{"formula": "orthorhombic VWIrRh5", "sg": "Amm2, no. 38", "xc": "rev-vdW-DF2", "remark": "doubtful: it includes the strain energy of another functional's geometry", "enthalpy of mixing ΔH_mix from the Amm2 end members W2IrRh5 and V2IrRh5 [meV atom⁻¹]": -3.447}
{"formula": "rhombohedral Zr3VSe8", "sg": "R-3m, no. 166", "xc": "rVV10", "net spin moment [Bohr magnetons per atom]": 0.09}
{"formula": "tetragonal MgNbPt2 (110) surface", "sg": "P4/mmm, no. 123", "case": "10.1 Å slab", "xc": "HSE06", "mean density of states in a window of roughly ±0.2 eV centred on E_F [states/eV per atom]": 0.431}
{"formula": "orthorhombic SnReS4", "sg": "Pmma, no. 51", "case": "ultrathin sheet, 2-layer-thick film", "xc": "r²SCAN+rVV10", "cleavage energy E_cl [J/m^2]": 0.90}
{"formula": "monoclinic Hf4Ta3MoGe4", "sg": "Pm, no. 6", "xc": "r²SCAN", "ΔH_f [eV atom⁻¹]": -0.65}
{"formula": "orthorhombic BaMg5Pt2 (010) surface", "sg": "Immm, no. 71", "case": "12.2 Å slab", "xc": "HSE06", "work function φ [eV]": 3.09}
{"formula": "hexagonal Ba3In3Ga2", "sg": "P63/mmc, no. 194", "case": "point defect V(Ba)[0] (14-fold site), 32-atom supercell, referenced to the pure elements", "xc": "vdW-DF", "remark": "doubtful: it includes the strain energy of another functional's geometry", "ΔE_f [eV]": 1.74}
{"formula": "Sr2CaMg3", "case": "(110) film, about 9 Å thick (on the ordered crystal's own axes), with Y for the outermost Ca", "xc": "HSE06", "theoretical energy band gap [eV]": 0.00}
{"formula": "rhombohedral Sc2Co3Al", "sg": "R-3m, no. 166", "case": "point defect Cd(Al), sublattice concentration 1/4", "xc": "v2-sregTM", "remark": "doubtful: the cells may be in different spin or electronic states, so their differences needn't come from the stated change", "mean density of states in a window of roughly ±0.4 eV centred on E_F [states/eV per atom]": 0.957}
{"formula": "trigonal TaSi2", "sg": "P3112, no. 151", "case": "point defect Sn(Ta), sublattice concentration 1/9", "xc": "r²SCAN+rVV10", "remark": "doubtful: it includes the strain energy of another functional's geometry", "substitution energy [eV]": 5.62}
{"formula": "tetragonal Sc5IrZn4", "sg": "P4/mmm, no. 123", "case": "point defect Lu(Sc) (site 1 of 3), sublattice concentration 1/20", "xc": "r²SCAN", "substitution energy [eV]": 0.13}
{"formula": "monoclinic PtPd6Au2", "sg": "C2/m, no. 12", "xc": "SCAN+rVV10", "mean density of states in a window of roughly ±0.2 eV centred on E_F [states/eV per atom]": 1.446}
{"formula": "orthorhombic CsLi2Sb", "sg": "Pmmn, no. 59", "case": "point defect V(Sb)[0], 32 atoms/cell", "xc": "HSE06", "theoretical max. energy gap near E_F [eV]": 0.642, "theoretical electronic gap between occupied and empty levels [eV]": 0.000, "net spin magnetisation per cell [μ_B]": 1, "largest local spin magnetic moment μ_spin [μ_B]": 0.033}
{"formula": "orthorhombic Fe2Co (001) surface", "sg": "Fmmm, no. 69", "case": "11.9 Å slab", "xc": "LDA", "net spin moment [Bohr magnetons per atom]": 2.36}
{"formula": "monoclinic RhPt2Pd8 (001) surface", "sg": "C2/m, no. 12", "case": "11.8 Å slab", "xc": "r²SCAN", "work function φ [eV]": 4.93}
{"formula": "rhombohedral Nb7Ir6 (10-11) surface", "sg": "R-3m, no. 166", "case": "8.9 Å slab", "xc": "HSE06", "remark": "doubtful: it includes the strain energy of another functional's geometry", "E_surf [J/m^2]": 2.90}
{"formula": "trigonal Ti3TaSn2 (10-10) surface", "sg": "P-3m1, no. 164", "case": "4.0 Å slab", "xc": "vdW-DF-C09", "remark": "doubtful: it includes the strain energy of another functional's geometry", "E_surf [J/m^2]": 2.08}
{"formula": "KLi2F3", "sg": "I4/mmm", "case": "neutral F vacancy (4-fold site), 54-atom cell", "xc": "PBEsol", "net spin magnetisation per cell [μ_B]": 1, "largest local spin magnetic moment μ_spin [μ_B]": 0.019}
{"formula": "orthorhombic HfZrBi", "sg": "Pnma, no. 62", "xc": "SevenNet-l3i5 (machine-learned potential)", "remark": "without LO-TO splitting", "highest optical phonon frequency at Γ [cm-1]": 148}
{"formula": "orthorhombic GaAl3P2As2", "sg": "Cmm2, no. 35", "case": "point defect Sn(Ga), sublattice concentration 1/4", "xc": "r²SCAN", "a-axis lattice constant [Å]": 7.896, "b-axis lattice constant [Å]": 7.939, "c-axis lattice parameter [Å]": 5.602, "mean dopant–neighbour distance over the 4 closest atoms [Å]": 2.596, "relative variation of the volume per atom [%]": 1.453}
{"formula": "Fr3YLu2S6", "sg": "C2/m", "xc": "PET-MAD-S 1.6+D3(BJ) (machine-learned potential)", "incompressibility [GPa]": 45}
{"formula": "InAl4As2Sb3", "sg": "Cm", "case": "(010) surface, 4.3 Å film", "xc": "HSE06", "E_surf [J/m^2]": 0.48}
{"formula": "orthorhombic AgSn4", "sg": "Ccce, no. 68", "xc": "revTPSS", "mean density of states in a window of roughly ±0.4 eV centred on E_F [states/eV per atom]": 0.469}
{"formula": "NiB", "sg": "Cmcm", "case": "F substituting for B, 1 in 12", "xc": "r²SCAN", "a-axis lattice constant [Å]": 2.903, "b-axis lattice constant [Å]": 7.504, "c-axis lattice parameter [Å]": 2.988, "mean dopant–neighbour distance over the 2 closest atoms [Å]": 2.068, "relative variation of the volume per atom [%]": 3.046}
{"formula": "wurtzite MgS", "sg": "P63mc", "case": "(11-20) surface, 10.1 Å film", "xc": "TASK", "ionisation energy [eV]": 6.81}
{"formula": "Co5Ni", "sg": "P-62m", "xc": "r²SCAN", "mean density of states in a window of roughly ±0.4 eV centred on E_F [states/eV per atom]": 0.776, "electron spin polarization in an energy window around E_F [%]": -65.29, "largest local spin magnetic moment μ_spin [μ_B]": 1.770}
{"formula": "β-Cu3V2O8", "case": "point defect Li(Cu) (site 2 of 2), sublattice concentration 1/6", "expt.": "undoped Cu3V2O8 (P-1): band gap = 2.18 eV (powder, diffuse reflectance)", "xc": "r²SCAN", "remark": "not the ground state", "theoretical max. energy gap near E_F [eV]": 0.933, "theoretical electronic gap between occupied and empty levels [eV]": 0.000}
{"formula": "Ti4GaAlN2", "sg": "P-6m2", "case": "(11-20) surface, 7.4 Å film", "xc": "BEEF-vdW", "work function φ [eV]": 3.59}
{"formula": "tetragonal HfAlC2", "sg": "P4/mmm, no. 123", "case": "point defect Zn(Al), sublattice concentration 1/8", "xc": "r²SCAN", "a-axis lattice constant [Å]": 3.211, "c-axis lattice parameter [Å]": 4.454, "mean dopant–neighbour distance over the 6 closest atoms [Å]": 2.334, "relative variation of the volume per atom [%]": 0.635}
{"formula": "tetragonal LaPd2SbP (100) surface", "sg": "P4/nmm, no. 129", "case": "8.9 Å slab", "xc": "HSE06", "mean density of states in a window of roughly ±0.2 eV centred on E_F [states/eV per atom]": 0.368}
{"formula": "trigonal Ga4Al2P3Sb3", "sg": "P3m1, no. 156", "case": "point defect V(Ga)[0] (site 2 of 4), 36 atoms/cell", "xc": "PBEsol", "remark": "doubtful", "net spin magnetisation per cell [μ_B]": 0.318, "largest local spin magnetic moment μ_spin [μ_B]": 0.044}
{"formula": "AcPtI", "case": "sheet", "xc": "rMGGAC", "ionisation energy [eV]": 4.81}